[an optimally tuned hybrid (PBE-based, with a spin-orbit correction)] AlCsSi4Te10 (I-4): calculated difference between the minimum direct gap and the fundamental gap with the optimally tuned hybrid functional = 0.05 eV
[DFT-HSE06] CrNaO4Ti (P21/m): calculated min. direct gap = 3.93 eV
[DFT-r2SCAN] AlSiZr2 (Amm2): bulk modulus = 129 GPa
[r²SCAN+rVV10] AsHfLaS2 (Pnma): calculated density = 6.82 g cm⁻³, energy relative to competing phases = 85 meV/atom, cohesive energy E_c = 5.88 eV atom⁻¹, density of states at the Fermi level = 0.07 per eV per atom
[DFT-HSE06] Mg2O3Zn (C2/m): calculated min. direct gap = 5.39 eV
[DFT-HSE06] Fe2MgO4 (P2/c): calculated bandgap energy = 3.0 eV
[r²SCAN+U, Reuss's bound at 300 K] alpha-CoO4S: B_Reuss at 300 K at the r2SCAN+U level = 73.8 GPa
[r²SCAN, harmonic] InLu2Si2 (P4/mbm): r2SCAN frequency of the lowest optical mode at Γ (negative values denote imaginary frequencies) = 70 cm-1, max. phonon frequency at q = 0 (r2SCAN, without NAC) = 426 cm-1, lowest r2SCAN vibrational frequency among modes that double the unit cell (negative for an imaginary mode) = 49 cm-1, r²SCAN minimum phonon frequency (negative if imaginary, otherwise set to 0) = 0 cm-1, ω_max (r2SCAN) = 426 cm-1, phonon DOS centroid (r2SCAN) = 171 cm-1
[DFT-r2SCAN] H2O3Zr (P21/c): calculated density = 4.37 g cm⁻³, energy relative to competing phases = 45 meV/atom, cohesive energy E_c = 5.50 eV atom⁻¹; vs experiment: H2O3Zr (phase not stated): density 3.25 g/cm³
[r²SCAN+rVV10] Al12MnVW4Zn6 (Pm): V/N = 14 Å³/atom
[DFT-r2SCAN] SrCaCuScO3S (P4/nmm): total magnetic moment per atom = 0.0 Bohr magnetons per atom
[DFT-r2SCAN] Ga2O12PbSr3Ta2(3-1-21) slab (R-3): γ_surf = 1.3 J/m2
[DFT-HSE06] CuLa3SiTe7 (P63): calculated bandgap energy = 1.6 eV
[r²SCAN+rVV10] NaBiTiO4 (P21/c): DOS effective mass of electrons m_de = 3.19 m0, hole density-of-states effective mass = 9.91 m0, minimum energy separation to the next conduction band for states near the CBM = 0.00 eV, electron effective mass in the lightest direction = 0.84 m0, magnitude of the exchange splitting of the conduction band edge = 0.00 eV, energy of the next band above the CBM at the same k-point, relative to the CBM = 0.00 eV
[r²SCANh] O8Sn3Ti (Immm): V/N = 12 Å³/atom
[the study of doping limits (r²SCAN+rVV10, against HSE06's band edges)] Ba2HfTe4 (Pbam): p-type pinning energy relative to the VBM = -0.16 eV, depth of the n-type pinning level below the bottom of the conduction band = 0.02 eV
[r²SCAN+rVV10] S6Ti5 (P-3m1): bulk modulus = 74 GPa
[G0W0 from r²SCAN] WSeS (P63mc), start: r²SCAN: smallest direct energy gap from single-shot GW with r²SCAN orbitals and eigenvalues = 2.24 eV, r2SCAN-based G0W0 direct–fundamental gap difference = 1.07 eV; vs experiment: WSeS (alloy, P63/mmc): optical gap 1.77 eV (1 layer, micro-photoluminescence peak)
[DFT-r2SCAN] Al2FeTc(331) slab (Fm-3m): γ_surf = 2.1 J/m2
[optB88-vdW] Sb9Te4 (R-3m): formation energy per atom = 0.0 eV atom⁻¹
[DFT-HSE06] PbAu8O3(SeO3)7 (P1): calculated SOC-corrected band gap = 0.91 eV
[DFT-r2SCAN] CaNiSn (Pnma): total magnetic moment per atom = 0.0 Bohr magnetons per atom
[r²SCAN+rVV10] AlBaKTe3 (Pnma): shear modulus of elasticity = 14 GPa, Young's modulus E = 34 GPa
[DFT-r2SCAN] PaRu2Ge2 (I4/mmm): shear modulus of elasticity = 74 GPa, Young's modulus E = 193 GPa
[DFT-HSE06] O3RbSb (Pn-3): calculated bandgap energy = 3.7 eV
[DFT-r2SCAN] DyGaO3(001) slab (Pnma): γ_surf = 1.6 J/m2
[DFT-r2SCAN] C8Ge8Ti5V7 (P-3m1): largest atom-resolved magnetic moment = 0.34 μ_B, magnetic polarization J = 0.00 T, modulus of the electron spin polarization P(E_F) = 0.00 %, FM stabilisation energy against the most favourable competing order = -7 meV per magnetic atom
[r²SCAN+rVV10] Cu2HfMgTe4 (P-42m): total magnetic moment per atom = 0.0 Bohr magnetons per atom
[DFT-HSE06] GdO4V (Ia-3d): calculated bandgap energy = 4.1 eV
[DFT-r2SCAN] double perovskite Ca2InO6Ta(010) slab: γ_surf = 1.4 J/m2
[r²SCAN+D4] BiF3 (P63/mmc): formation energy per atom = -2.4 eV atom⁻¹; vs experiment: BiF3 (phase not stated): formation enthalpy -887 kJ/mol, or -2.3 eV/atom (298 K)
[r²SCAN+rVV10] CdO2 (Pnnm): calculated density = 6.37 g cm⁻³, energy relative to competing phases = 195 meV/atom, cohesive energy E_c = 3.05 eV atom⁻¹